DFT results

| Formula | Space group | System | Theory | Result | experiment |
|---|---|---|---|---|---|
| scandium aluminum arsenide Sc₂AlAs₃ | Immm | (001) surface, slab thickness = 17.2 Å | GGA-PBEsol | calculated bandgap 0.00 eV | - |
| silver rhenium oxide AgReO₄ | I4₁/a | (001) surface, slab thickness = 5.7 Å | r2SCAN meta-GGA | CBM depth below vacuum 5.09 eV | - |
| B₂AsSb | P4̄m2 | - | HSE03 | calculated bandgap 1.28 eV | - |
| wurtzite GaP | P63mc | (10-10) surface, 13.2 Å film | HSE06@PBE | calculated min. direct gap 2.206 eV | GaP (P63mc): band gap 2.19 eV (nanostructure, film, 10 K, photoluminescence excitation) |
| clausthalite (PbSe) | - | (110) surface, slab thickness = 17.5 Å | GGA-PBEsol | calculated min. direct gap 0.627 eV | bulk PbSe (rocksalt, Fm-3m): smallest direct gap 0.29 eV (300 K) |
| TiTaAl₄ intermetallic | Amm2 | - | GGA-PBEsol | a-axis lattice constant 3.969 Å; unit-cell parameter b 3.898 Å; lattice parameter c 12.14 Å; density ρ 5.952 g/cc; average distance from each atom to its closest neighbor 2.708 Å; shortest nearest-neighbor distance 2.696 Å | - |
| Hf₂Zr₂C₃N | R3̄m | - | GGA-PBEsol | DOS near EF (about ±0.4 eV) 0.169 states/eV per atom | - |
| BiAsSb₂Se₃Te₃ | Pm | - | PBE+D3(BJ) | mixing enthalpy with respect to Cm Bi₂Sb₂Se₃Te₃ and Cm As₂Sb₂Se₃Te₃ 5.867 meV atom⁻¹ | - |